Pd8AuSn2 [C2/m], (110) surface, 7.8 Å film | LDA (remark: doubtful: it includes the strain energy of another functional's geometry) | specific surface energy: 1.9 J/m²
molybdenum sulfide (Mo3S4) [R-3], Nb dopant on a Mo site, site fraction 1/12 | r2SCAN | unit cell dimension a: 9.323 Å | c-axis length: 10.95 Å | average distance from the dopant site to its 10 nearest neighbors: 2.711 Å | change in cell volume per atom: 1.612 %
tungsten chromium boride (WCrB) [Immm], (1 0 0) surface plane, 6.1-Å-thick slab | TASK | electronic DOS in a window of about ±0.2 eV centered on the Fermi energy: 0.721 states/eV per atom
barium chromium nitride (Ba5CrN5) [C2/m] | vdW-DF-cx | calculated largest gap near E_F: 0.331 eV | calculated energy separation between the highest filled and lowest empty states: 0.109 eV
beta-RbSiH3 | HISS+SOC | calculated lowest direct band-gap energy E_dir: 3.358 eV | directional harmonic mean hole mass ⟨1/m_h*⟩⁻¹: 0.991 m₀
indium gallium tungsten oxide (InGaWO6) [P-42_1m], (1 0 0) surface plane, 4.7-Å-thick slab | mBEEF (remark: doubtful: it includes the strain energy of another functional's geometry) | specific surface energy: 0.8 J/m²
barium calcium lead selenide (Ba2CaPbSe4) [P2/m] | PBEsol | G_VRH: 25.00 GPa | E_Hill: 63.47 GPa | polycrystalline Poisson's ratio ν (Hill average): 0.269 | longitudinal acoustic velocity (polycrystalline average): 3.752 km s⁻¹ | aggregate shear-wave velocity V_S: 2.108 km s⁻¹ | elastic-constant Debye temperature T_D: 222.5 K
InGa5Al2N8 [P-4m2], Si substituting for N (next to 1 Al and 3 Ga), 1 in 16 | optB86b-vdW | total spin magnetic moment of the cell: 0.989 μ_B | largest on-site spin moment: 0.169 μ_B
Cd3HgS2Te2 [P3m1], (11-20) surface plane, 6.5-Å-thick slab | HSE06 | E_vac − E_CBM: 3.7 eV
intermetallic Au2SnBi2 [P2_1/m], (0 1 0) surface plane, 6.5-Å-thick slab | HSE06 (remark: doubtful) | electronic DOS in a window of about ±0.2 eV centered on the Fermi energy: 0.194 states/eV per atom
Y2Sc4InN7 [R-3m], Lu substituting for Sc (site 2 of 2), 1 in 12 | HSE06 | calculated largest gap near E_F: 1.298 eV | calculated energy separation between the highest filled and lowest empty states: 1.298 eV
chalcopyrite CdSiAs2 [I-42d], Mn substituting for Si, 25% Mn | r2SCAN | unit cell dimension a: 5.891 Å | c-axis length: 11.18 Å | average distance from the dopant site to its 4 nearest neighbors: 2.420 Å | change in cell volume per atom: 1.265 %
Yb3Pt4 [R-3], neutral Pt vacancy (site 1 of 3), 28-atom cell | r2SCAN (remark: doubtful: the average over energy may be far from the value at the Fermi level itself, and can even change the other way) | electronic DOS in a window of about ±0.4 eV centered on the Fermi energy: 6.791 states/eV per atom
Zr2Zn3 [Fdd2], (110) surface, 7.7 Å film | HSE06 | work function Φ: 3.2 eV
scandium cobalt germanide (ScCoGe), (10-10) thin film, film thickness ~11 Å, plane indexed on the ordered lattice, Y replacing the outermost Sc atoms | PBEsol | electronic DOS in a window of about ±0.2 eV centered on the Fermi energy: 0.844 states/eV per atom
thallium copper indium chloride (TlCu2InCl6) [R-3], Ge dopant on an In site, site fraction 1/4 | HSE06 | calculated largest gap near E_F: 2.254 eV | calculated energy separation between the highest filled and lowest empty states: 0.000 eV
Ta13Nb3 [Amm2], neutral Ta vacancy (site 2 of 7), 32-atom cell | N12 (remark: doubtful) | electronic DOS in a window of about ±0.4 eV centered on the Fermi energy: 1.247 states/eV per atom
wurtz-stannite Ag2CdSiS4, Se dopant on a S site (site 1 of 3), site fraction 1/16 | TPSSh | calculated largest gap near E_F: 1.866 eV | calculated energy separation between the highest filled and lowest empty states: 1.866 eV; vs measured: undoped Ag2CdSiS4 (Pmn21): band gap = 2.56 eV (powder, diffuse reflectance)
lanthanum aluminum germanide (La8Al2Ge) [C2/m] | r2SCAN | min. internuclear distance: 3.060 Å
intermetallic Mg2ZrTi [P4mm] | r2SCAN | unit cell dimension a: 2.989 Å | c-axis length: 9.550 Å | volumetric mass density: 3.654 g/cm³ | avg. NN distance r_NN: 2.983 Å | min. internuclear distance: 2.977 Å
In6TeSe3S4 [P1] | r2SCAN | volumetric mass density: 5.674 g/cm³ | avg. NN distance r_NN: 2.697 Å | unit cell dimension a: 6.778 Å | cell length b: 7.840 Å | c-axis length: 7.901 Å | mean Se–neighbor distance (4 nearest neighbors): 2.777 Å
CuAlSeTe [Cc] | r2SCAN | unit cell dimension a: 8.223 Å | cell length b: 8.224 Å | c-axis length: 7.036 Å
chalcopyrite-type ZnSnP2, Lu dopant on a Sn site, site fraction 1/10 | r2SCAN | unit cell dimension a: 5.657 Å | c-axis length: 11.37 Å | average distance from the dopant site to its 4 nearest neighbors: 2.627 Å | change in cell volume per atom: 0.638 %
SiSe2 [P21/c], Pb substituting for Si (site 2 of 2), 1 in 8 | HSE06 (remark: doubtful) | calculated largest gap near E_F: 1.514 eV; vs measured: undoped SiSe2 (phase not stated): band gap = 2.4 eV